Calculated properties

Hf₂TaV₃C₄ [P3̄m1, no. 164] by r2SCAN => net magnetization 0.27 μ_B/atom
AgAlClBr₃ [P1, no. 1] by PET-MAD-S 1.6 (machine-learned potential) => volume per atom 32.4 Å³ per atom
metacinnabar (HgS), [110] axis strained uniaxially by +3.6% by SevenNet-l3i5 (machine-learned potential) => volume per atom 27.3 Å³ per atom [measured: unstrained HgS (F-43m): volume 25.05 Å³/atom (diffraction)]
In6GaBi [P4/mmm], +1.5% biaxial strain in the (100) plane by r2SCAN => volume per atom 26.6 Å³ per atom
PdS2 [Pnnm] by TM => near-Fermi-level density of states (DOS, window half-width ≈ 0.2 eV) 0.565 states/eV per atom
PbMnZnF6 [P312] by BEEF-vdW => largest local magnetic moment (spin contribution) 4.580 μB
PbMgPF [P4/nmm, no. 129] by r²SCAN+rVV10 => formation energy from the elements -1.23 eV atom⁻¹
LiMgFeO₃ [Imm2, no. 44] by PBEsol (remark: doubtful: it relaxed to a cell whose proportions differ from the given one's by over 8%) => formation energy from the elements -2.00 eV atom⁻¹
HfV₂Ta₆C₆ [Immm, no. 71], (010) biaxial strain, ε = -3.6% by r2SCAN => volume per atom 12.1 Å³ per atom
W₄Ta₃Mo₉ [Pm3̄m, no. 221], (110) biaxial strain, ε = +0.8% by EAM (force field) => volume per atom 16.3 Å³ per atom
HfZr₂Pd₄Ge₂Si₂ [Immm, no. 71] by r2SCAN => ρ_calc 9.065 g cm⁻³, average nearest-neighbour interatomic distance 2.584 Å, lattice constant a 4.002 Å, unit-cell edge length b 6.802 Å, unit-cell edge length c 13.30 Å, ⟨d_NN⟩ (Pd site, 10-fold coordination) 2.718 Å
MgFeCu2N [P4/mmm] by PBEsol+DMFT => maximum long-time d-shell magnetic moment in the paramagnetic phase 1.380 μB, max. d-shell μ_inst 2.058 μB, effective mass enhancement 3.222